PET-OMat-S (machine-learned potential) run on HfNiGe in F4̄3m, No. 216 finished: volume per atom = 17 Å^3/atom
LDA run on BaCd3O4 in Pm-3m (remark: doubtful) finished: density of states within about 0.4 eV of the Fermi energy = 0.120 states/eV per atom
r²SCAN run on rock-salt LaS in Fm-3m, -2.4% biaxial strain in the (001) plane, other dimensions held (remark: without LO-TO splitting) finished: top zone-centre optical mode = 292 cm^-1
PBEsol run on antifluorite Rb2Te in Fm-3m finished: Voigt–Reuss–Hill shear modulus = 5.68 GPa, VRH-averaged elastic modulus E = 14.84 GPa, C11 = 21.07 GPa, C12 = 8.60 GPa, C44 = 5.34 GPa
PBEsol run on rhombohedral AlF₃, +1.5% biaxial strain in the (0001) plane finished: E_strained − E_unstrained = 0.046 meV atom⁻¹, mean in-plane stress (negative in compression) = 0.838 GPa
PBEsol run on zincblende ZnSe in F4̄3m, No. 216, -1% biaxial strain in the (001) plane finished: Voigt–Reuss–Hill shear modulus = 28.67 GPa, VRH-averaged elastic modulus E = 75.46 GPa, E_strained − E_unstrained = 1.355 meV atom⁻¹, mean in-plane stress (negative in compression) = -0.852 GPa, νH = 0.316; vs expt.: unstrained ZnSe (F-43m): shear modulus 29.1 GPa, Young's modulus 70.97 GPa, Poisson's ratio 0.298 (isotropic average of measured elastic constants)
PBEsol run on HfTiN₂ in P4/nmm, No. 129, 2 + 2 superlattice finished: density of states within about 0.4 eV of the Fermi energy = 0.374 states/eV per atom, Voigt–Reuss–Hill shear modulus = 173.3 GPa, VRH-averaged elastic modulus E = 430.0 GPa, νH = 0.240, longitudinal sound speed in the polycrystalline material = 7.096 km s⁻¹, polycrystalline shear wave velocity = 4.149 km s⁻¹
PBEsol run on CrB-type CaSi finished: bulk resistivity at room temperature = 32 micro-ohm cm; vs expt.: resistivity 282 μΩ cm (polycrystal, 273 K)
PBEsol run on Ag₃Rh in P6̄m2, No. 187 finished: softest optical mode frequency at q = 0 (negative if unstable) = 52.47 cm^-1
PET-OMAD-S (machine-learned potential) run on CdHgS₂ in P3m1, No. 156 finished: volume per atom = 25 Å^3/atom
r²SCAN run on LiBaAs in P6̄m2, No. 187 finished: hole effective mass mh* harmonically averaged over directions = 0.236 m_0
r²SCAN run on ZrNb₂C₃ in P3̄m1, No. 164, on the lattice of TaNb2C3 finished: density of states within about 0.2 eV of the Fermi energy = 0.283 states/eV per atom, Drude plasma energy ħω_p averaged over directions = 5.713 eV, ab-plane unscreened plasma frequency = 5.834 eV, intraband plasma frequency ωp (E ∥ c) = 5.462 eV, directionally averaged resistivity–mean free path product = 11.26 10⁻¹⁶ Ω m², in-plane ρλ product = 10.85 10⁻¹⁶ Ω m²
PW91 run on NaZnSb in P4/nmm, +2% biaxial strain in the (001) plane, other dimensions held finished: theoretical band gap = 0.0 eV
r²SCAN run on TiSiC2 in P3m1 finished: volume per atom = 12 Å^3/atom
PBEsol run on zincblende SiGe in F4̄3m, No. 216 finished: hole effective mass mh* harmonically averaged over directions = 0.147 m_0, Voigt–Reuss–Hill shear modulus = 57.34 GPa, VRH-averaged elastic modulus E = 139.2 GPa, C11 = 138.2 GPa, C12 = 52.55 GPa
MS2 run on B3 BeSe finished: volume per atom = 17 Å^3/atom
PBEsol run on α-NiS in P6₃/mmc, No. 194, at 10 GPa finished: (V − V0)/V0 = -5.341 %
LAK run on V₃S₂ in R32, No. 155 finished: density of states within about 0.2 eV of the Fermi energy = 1.044 states/eV per atom
r²SCAN run on zincblende GaP, -1.6% biaxial strain in the (001) plane finished: hole effective mass mh* harmonically averaged over directions = 0.230 m_0, E_strained − E_unstrained = 5.050 meV atom⁻¹, mean in-plane stress (negative in compression) = -2.547 GPa; vs expt.: unstrained GaP (F-43m): hole mass 0.67 m_e (300 K)
PBEsol run on rocksalt ZrN in Fm3̄m, No. 225 finished: density of states within about 0.4 eV of the Fermi energy = 0.324 states/eV per atom, Voigt–Reuss–Hill shear modulus = 162.0 GPa, VRH-averaged elastic modulus E = 405.1 GPa, C11 = 599.8 GPa, C12 = 105.6 GPa, C44 = 121.4 GPa; vs expt.: shear modulus 160 GPa, Young's modulus 510 GPa (fcc), C11 471 GPa (rock salt), C12 88 GPa (295 K, neutron scattering), C44 138 GPa (295 K, neutron scattering)
PBEsol run on zinc-blende GaAs in F-43m, -1.5% uniaxial strain along [001] finished: electron effective mass = 0.02 m_0; vs expt.: unstrained GaAs (F-43m): electron mass 0.068 m_e (Γ valley)
PET-OMAD-S (machine-learned potential) run on NbW₂ in I4/mmm, No. 139 finished: Voigt–Reuss–Hill shear modulus = 90.85 GPa, VRH-averaged elastic modulus E = 242.2 GPa, C11 = 373.6 GPa, C12 = 179.5 GPa, C13 = 178.6 GPa, C33 = 354.9 GPa
PBEsol run on CsRb₂I₃ in P3̄m1, No. 164 finished: longitudinal sound speed in the polycrystalline material = 2.306 km s⁻¹, polycrystalline shear wave velocity = 1.310 km s⁻¹, Debye temperature (elastic) = 123.8 K
PBEsol run on sulvanite Cu₃NbTe₄ (remark: without LO-TO splitting) finished: top zone-centre optical mode = 261 cm^-1